Within PBE+D3, galenobismutite (PbBi2S4) is found to have an a-axis length of 11.673 Å, a unit cell dimension b of 4.067 Å and a c-axis lattice parameter of 14.486 Å. In the lab, it shows a = 11.802, b = 4.076, c = 14.569 Å (diffraction, on the paper's own axes).

Within PBEsol, LaSbS2Br2 (P21/c) is found to have an a-axis length of 8.714 Å, a unit cell dimension b of 9.168 Å, a c-axis lattice parameter of 16.954 Å and a β of 104.41 °.

α-titanium (P63/mmc, no. 194) was studied in revPBE+D3, where its a-axis length equals 2.861 Å and its c-axis lattice parameter equals 4.535 Å. Experiment gives it a = 2.95, c = 4.71 Å (hcp).

Within vdW-DF2, K3GdF6 (P21/c, no. 14) is found to have an a-axis length of 6.432 Å, a unit cell dimension b of 6.715 Å, a c-axis lattice parameter of 11.044 Å and a β of 124.06 °. Measurements on K3GdF6 (P21/c) find a = 6.376, b = 6.592 Å (single crystal, single-crystal X-ray diffraction, on the paper's own axes).